Computed values

formula & symmetry & system & method & result & experimental value \\
\hline
K$_{2}$NaAlAs$_{2}$ & Ibam, orthorhombic & - & PET-OMat-S (machine-learned potential) & arithmetic mean of the Voigt and Reuss shear moduli 14.32 GPa; Young's modulus (Voigt–Reuss–Hill average) 35.06 GPa; VRH Poisson's ratio 0.224; polycrystalline longitudinal sound velocity 3.828 km s⁻¹; polycrystalline transverse sound velocity 2.283 km s⁻¹; Θ$_{D}$ (elastic) 247.8 K & - \\
Li$_{2}$ZnSiGeO$_{6}$ & P2, monoclinic & - & PBE0@PBE & computed electronic band gap 6.07 eV & - \\
GeSi3 & P3m1 & (11-20) surface, 7.7 Å film, hydrogen-capped & GGA-PBEsol & slab thickness between the outermost non-H nuclei 5.835 Å; minimum interatomic distance excluding H atoms 2.346 Å & - \\
AuTl2 & I4/mcm & - & GGA-PBE & unit-cell edge length a 7.453 Å; unit cell dimension c 5.723 Å; mass density 12.66 g/cm3; mean nearest-neighbor separation 3.061 Å; separation of the closest pair of atoms 2.862 Å & a = 7.26, c = 5.6 Å (diffraction) \\
TiS & P63/mmc & (10-10) surface, 11.0 Å film & r²SCAN & D(E) averaged from about 0.2 eV below to about 0.2 eV above E$_{F}$ 0.840 states/eV per atom & - \\
AlNbO$_{4}$ & Pbcn, orthorhombic & (010) surface, 11.3 Å film & HSE & electron affinity (EA) 3.65 eV & - \\
InGaAl2O6 & Cm & neutral O vacancy (next to 2 Al, 1 Ga and 1 In), 30-atom cell & GGA-PBE & mean outward NN displacement Δr around the defect -0.027 Å; maximum host-atom displacement Δr$_{max}$ 0.316 Å & - \\
InAl$_{2}$Sb$_{3}$ & Imm2, orthorhombic & (100) surface, 6.7 Å film & PET-OMat-S (machine-learned potential) & specific surface energy 0.48 J/m2 & - \\
GaScO3 & R32 & - & GGA-PBE & average electron effective mass 0.45 m0 & - \\
PbSe & - & (001) film, about 9 Å thick, with Ge for the outermost Pb & HSE06@PBE & computed electronic band gap 1.09 eV & - \\
SnGeCr4Si2Se12 & - & sheet & GGA-PBE & computed electronic band gap 0.85 eV & - \\
L12 Ni$_{3}$Mn & Pm$\bar{3}$m, cubic & - & GGA-PBE & D(E) averaged from about 0.2 eV below to about 0.2 eV above E$_{F}$ 1.056 states/eV per atom; avg. Fermi velocity v$_{F}$ 2.533 10⁵ m/s; spin polarization P close to the Fermi level 9.05 %; largest atomic spin magnetic moment 3.107 Bohr magnetons & ordered moment = 3.2 μB (for Mn, ordered alloy) \\